## In5GaSn in Pbcm
r2SCAN, from the optical spectrum results
free-carrier plasma frequency ω_p: 5.69 eV

## TaNb5C6 in C2/m
r2SCAN, from the optical spectrum results
free-carrier plasma frequency ω_p: 6.96 eV

## Hf31C16N16 in R3m, wavelength: 633, thickness: 10
r2SCAN, from the optical spectrum results
free-carrier plasma frequency ω_p: 5.00 eV

## CaNiH3 in Pm-3m
r2SCAN, from the optical spectrum results
free-carrier plasma frequency ω_p: 5.34 eV

## Na4Li8Sn3Sb in P6_3mc
r2SCAN, from the optical spectrum results
free-carrier plasma frequency ω_p: 2.30 eV

## Li16Cu5Al11 in I-43m
r2SCAN, from the optical spectrum results
free-carrier plasma frequency ω_p: 4.27 eV

## MgSc4Te4Se in R3m
r2SCAN+rVV10, from the optical spectrum results
free-carrier plasma frequency ω_p: 2.52 eV

## Sr3Si4As in R-3m
r2SCAN+rVV10, from the optical spectrum results
free-carrier plasma frequency ω_p: 2.15 eV

## ThGe in Fm-3m
r2SCAN, from the optical spectrum results
free-carrier plasma frequency ω_p: 1.70 eV

## CaY3BiSe3 in Pm-3m
r2SCAN+rVV10, from the optical spectrum results
free-carrier plasma frequency ω_p: 4.23 eV

## NiAs-type ScTe in P6_3/mmc, wavelength: 633, thickness: 10
r2SCAN+rVV10, from the optical spectrum results
free-carrier plasma frequency ω_p: 3.19 eV

## IrTe2 in P-3m1, wavelength: 633, thickness: 10
r2SCAN+D4, from the optical spectrum results
free-carrier plasma frequency ω_p: 4.98 eV
measured: plasma energy = 4.84 eV (roughly, in the basal plane, at 300 K, by optical reflectance, on a single crystal)

## Sr3V2WO9 in P4/mmm
r2SCAN, from the optical spectrum results
free-carrier plasma frequency ω_p: 3.03 eV

## Li3SnGe2 in Cmmm
r2SCAN, from the optical spectrum results
free-carrier plasma frequency ω_p: 8.75 eV

## Al2WCN2 in P3m1, wavelength: 555, thickness: 200
PBEsol, from the optical spectrum results
free-carrier plasma frequency ω_p: 2.66 eV

## AgCl2 in I4_1/amd
r2SCAN, from the optical spectrum results
free-carrier plasma frequency ω_p: 3.44 eV

## Bi3SiS6 in Cmc2_1
r2SCAN+rVV10, from the optical spectrum results
free-carrier plasma frequency ω_p: 1.63 eV

## Rb3Cu5Se5 in C222_1, wavelength: 2480, thickness: 10
PBEsol, from the optical spectrum results
free-carrier plasma frequency ω_p: 2.77 eV

## PbLuMn2Te8 in P3m1
r2SCAN+rVV10, from the optical spectrum results
free-carrier plasma frequency ω_p: 1.36 eV

## Mg3InO4 in Pm-3m
r2SCAN, from the optical spectrum results
free-carrier plasma frequency ω_p: 3.69 eV

## Rh3Ga3Ge4 in Im-3m
r2SCAN, from the optical spectrum results
free-carrier plasma frequency ω_p: 3.45 eV

## Ca6Ti3Ta5N14 in R-3m
r2SCAN, from the optical spectrum results
free-carrier plasma frequency ω_p: 4.45 eV

## Ba3La2Ge2Te4 in R3m
r2SCAN+rVV10, from the optical spectrum results
free-carrier plasma frequency ω_p: 2.33 eV

## InSb10Te in P3m1
r2SCAN+rVV10, from the optical spectrum results
free-carrier plasma frequency ω_p: 2.58 eV

## Hg9Sc2Ge4F24 in P-1, wavelength: 633, thickness: 10
r2SCAN+D4, from the optical spectrum results
free-carrier plasma frequency ω_p: 4.60 eV

## YMg3Si4 in Amm2
r2SCAN, from the optical spectrum results
free-carrier plasma frequency ω_p: 4.08 eV

## K4PdAu5 in C2/m
r2SCAN, from the optical spectrum results
free-carrier plasma frequency ω_p: 3.65 eV

## Ca2Y3Te4F2 in P-3m1
r2SCAN+rVV10, from the optical spectrum results
free-carrier plasma frequency ω_p: 3.32 eV

## CaLaSiI3 in P-3m1
r2SCAN, from the optical spectrum results
free-carrier plasma frequency ω_p: 2.22 eV

## MgAl5 in Cmcm
r2SCAN, from the optical spectrum results
free-carrier plasma frequency ω_p: 8.69 eV

## Mg4Ti2Ta3N9 in P-3m1
r2SCAN, from the optical spectrum results
free-carrier plasma frequency ω_p: 4.95 eV

## LuMgHf2N4 in I-4m2
r2SCAN, from the optical spectrum results
free-carrier plasma frequency ω_p: 4.85 eV